zirconium(IV) carbide (P63/mmc) was studied in DFT (PBE), where its average volume per atom equals 13.8 Å3/atom. As measured, ZrC (Fm-3m) has a volume of 12.98 Å³/atom (298 K, diffraction).

thallium bismuth ditelluride (R-3m) was studied in r2SCAN+rVV10, where its average volume per atom equals 34.7 Å3/atom.

Cs2PdF4 (C2/m) was studied in r2SCAN+rVV10, where its average volume per atom equals 21.8 Å3/atom.

Within DFT (PBE), InZr2F9 (P-3m1) is found to have an average volume per atom of 22.8 Å3/atom.

Ta3PdS (P4/nmm) was studied in DFT (PBE), where its average volume per atom equals 17.7 Å3/atom.

Within DFT (PBE), Cs2NaAuI4Cl2 (P21/c) (no spin) is found to have an average volume per atom of 46.7 Å3/atom.

pyrite-type OsS2 (Pa-3) was studied in DFT (r2SCAN), where its average volume per atom equals 14.9 Å3/atom. Experiment gives it a volume of 14.79 Å³/atom (diffraction).

HfOs2IrB (P4/mmm) was studied in DFT (r2SCAN), where its average volume per atom equals 13.9 Å3/atom.

CaMnBr4 (Fdd2) was studied in r2SCAN+U+rVV10, where its average volume per atom equals 29.1 Å3/atom.

YPO4 (I41/a) was studied in DFT (r2SCAN), where its average volume per atom equals 10.8 Å3/atom. Experimentally, YPO4 (I41/amd) has a volume of 11.87 Å³/atom (diffraction).

K2Hg3Te4 (Ibam) was studied in r2SCAN+rVV10, where its average volume per atom equals 35.2 Å3/atom.

Within r2SCAN+U, Co2AlO4 (Imma) is found to have an average volume per atom of 9.5 Å3/atom.

BaSrZr2O3N2 (P4mm) was studied in DFT (r2SCAN), where its average volume per atom equals 15.9 Å3/atom.

TaNbCN (R3m) was studied in DFT (r2SCAN), where its average volume per atom equals 11.0 Å3/atom.

Within DFT (r2SCAN), ReRu2B3 (I41md) is found to have an average volume per atom of 10.3 Å3/atom.

Within hybrid DFT (HSE06), K3NaO2 (P4/nmm) is found to have an average volume per atom of 19.7 Å3/atom.

RbPt2Te2 (I4/mmm) (no spin) was studied in DFT (r2SCAN), where its average volume per atom equals 27.9 Å3/atom.

Na2VIO7 (P-1) was studied in r2SCAN+U, where its average volume per atom equals 13.5 Å3/atom.

Within r2SCAN+rVV10, BaNH (I4mm) is found to have an average volume per atom of 17.1 Å3/atom.

Within r2SCAN+rVV10, lithium cyanate (R3m) is found to have an average volume per atom of 10.5 Å3/atom.

TlSrTaO4 (Cmc21) was studied in hybrid DFT (HSE06), where its average volume per atom equals 15.5 Å3/atom.

LaMn2AcO6 (R32) was studied in DFT (r2SCAN), where its average volume per atom equals 12.2 Å3/atom.

LiSbS2 (Pnma) was studied in DFT (r2SCAN), where its average volume per atom equals 22.4 Å3/atom.

Within DFT (r2SCAN), EuZnPF (P4/nmm) is found to have an average volume per atom of 17.5 Å3/atom.

lithium ditungstate (Imm2) was studied in DFT (PBE), where its average volume per atom equals 35.3 Å3/atom. As measured, Li2W2O7 (P-1) has a volume of 12.26 Å³/atom (diffraction).

Within DFT (r2SCAN), indium(I) fluoride (P4/nmm) is found to have an average volume per atom of 19.9 Å3/atom.

CdAlPS (Pmm2) was studied in r2SCANh, where its average volume per atom equals 22.5 Å3/atom.

Within DFT (r2SCAN), ScNiAs (Pnma) is found to have an average volume per atom of 15.2 Å3/atom.

Within DFT (r2SCAN), thallium cadmium triiodide (Pnma) is found to have an average volume per atom of 37.6 Å3/atom.

Sr2Mn2BiAs3 (Cm) was studied in DFT (r2SCAN), where its average volume per atom equals 25.1 Å3/atom.

Na4Fe7O12 (C2) was studied in DFT (r2SCAN), where its average volume per atom equals 10.6 Å3/atom.

Cs2BaSrI6 (C2/m) was studied in r2SCAN+rVV10, where its average volume per atom equals 48.6 Å3/atom.